First-principles data

We ran GFN1-xTB (tight binding) on Ga<sub>3</sub>BP<sub>4</sub> [No. 160] and found that its lowest zone-center optical phonon frequency (negative if imaginary) is 59.62 cm^-1.
When the yttrium zirconium boride YZrB<sub>4</sub> [No. 191] is calculated with PBEsol, the ρ(300 K) is 8.4 micro-ohm cm.
We ran SOGGA11 on the barium copper silver germanide Ba<sub>2</sub>CuAgGe<sub>6</sub> [No. 38] and found that its cell volume per atom is 22.9 Å³/atom.
We ran SOGGA on Na2GeN2 [I4/mmm] (+1.5% biaxial strain in the (100) plane) (remark: without LO-TO splitting) and found that its top zone-centre optical mode is 942 cm^-1.
We ran LDA on the calcium aluminum zirconium oxide CaAl<sub>2</sub>ZrO<sub>6</sub> [No. 146] (remark: doubtful: it includes the strain energy of another functional's geometry) and found that its E<sub>form</sub> is -3.50 eV atom⁻¹.
We ran HSE06 on AlIn<sub>2</sub>P<sub>2</sub>As [No. 119] (+0.8% isotropic strain within the (001) plane) and found that its calculated electronic band gap is 1.71 eV.
When RuPdGa<sub>2</sub> intermetallic [No. 123] is calculated with PET-MAD-S 1.6 (machine-learned potential), the E<sub>form</sub> is -0.55 eV atom⁻¹.
When the magnesium mercury zinc telluride Mg<sub>2</sub>HgZnTe<sub>4</sub> [No. 25] (+1.6% isotropic strain within the (100) plane) is calculated with PBEsol, the cell volume per atom is 32.8 Å³/atom.
We ran r²SCAN on Ba2TiOS3 [Immm] (on the lattice of Ba2HfOS3) (remark: doubtful) and found that its mean clamped-ion dielectric constant is 6.953 and its n<sub>avg</sub> (long-wavelength limit, mean over directions) is 2.637.
We ran LDA on rubidium hexafluoroiridate(V) [No. 166] and found that its total magnetic moment per atom is 0.25 μ_B/atom.
When the bismuth copper oxide BiCuO<sub>2</sub> [No. 194] (at the lattice parameters of YCuO<sub>2</sub>) is calculated with GW (G0W0 from r2SCAN), the calculated lowest direct bandgap is 2.174 eV.
When CdMgGe<sub>2</sub>P<sub>3</sub>As [No. 1] is calculated with PBEsol, the CBM effective mass is 0.10 mₑ.
When the bismuth scandium telluride BiSc<sub>3</sub>Te<sub>6</sub> [No. 160] is calculated with r2SCAN+rVV10, the theoretical density is 5.891 g/cm³, the avg. NN distance r<sub>NN</sub> is 2.916 angstrom, the lattice constant a is 4.189 angstrom, the lattice constant c is 61.75 angstrom and the mean Sc-site bond distance (CN = 6) is 2.950 angstrom.
We ran PBEsol on AuSn intermetallic [No. 187] (at the lattice parameters of AuAl) (remark: doubtful) and found that its mean Fermi velocity ⟨v<sub>F</sub>⟩ is 9.746 10⁵ m/s.
When the zirconium vanadium bromide ZrVBr<sub>6</sub> [No. 162] is calculated with HSE06+D3(BJ), the polycrystalline shear modulus in the Voigt-Reuss-Hill approximation is 9.42 GPa, the polycrystalline Young's modulus (Hill) is 23.69 GPa, the c<sub>11</sub> is 28.08 GPa, the c<sub>12</sub> is 6.67 GPa, the c<sub>13</sub> is 4.29 GPa and the c<sub>33</sub> is 70.04 GPa.
We ran r²SCAN on the strontium copper oxide SrCu<sub>2</sub>O<sub>2</sub> [No. 141] (-1% uniaxial strain parallel to [001]) and found that its lowest zone-center optical phonon frequency (negative if imaginary) is 49.87 cm^-1, its average lattice thermal conductivity at 300 K is 2.452 W m-1 K-1, its 300 K lattice thermal conductivity (LTC) transverse to the c axis is 2.297 W m-1 K-1, its lattice contribution to the c-axis thermal conductivity at 300 K is 2.761 W m-1 K-1 and its mean κ<sub>lat</sub> of the monoisotopic crystal at T = 300 K is 2.463 W m-1 K-1.
When V<sub>2</sub>SiMoC<sub>4</sub> [No. 156] (-0.5% isotropic strain within the (0001) plane) is calculated with HSE06, the cell volume per atom is 11.2 Å³/atom.
We ran r2SCAN+D3(BJ) on B<sub>2</sub>Cl<sub>3</sub>I<sub>3</sub> [No. 6] (remark: without LO-TO splitting) and found that its top zone-centre optical mode is 919 cm^-1.
When rock salt hafnium nitride is calculated with LDA, the cell volume per atom is 11.1 Å³/atom. Experimentally, it has a volume of 11.53 Å³/atom (diffraction).
We ran r²SCAN on the rubidium thallium oxide RbTlO<sub>2</sub> [No. 160] and found that its cell volume per atom is 17.0 Å³/atom.
When magnesium scandium selenide spinel is calculated with SCAN (remark: doubtful: it includes the strain energy of another functional's geometry), the E<sub>form</sub> is -1.81 eV atom⁻¹.
We ran optB86b-vdW on Ti4Mo [C2/m] and found that its calculated electronic band gap is 0.00 eV.
When SnSrLi<sub>2</sub>Te<sub>3</sub>Se [No. 8] is calculated with PBEsol, the calculated electronic band gap is 0.51 eV.
We ran LAK on Hg<sub>4</sub>S<sub>3</sub>Se [No. 139] and found that its cell volume per atom is 23.5 Å³/atom.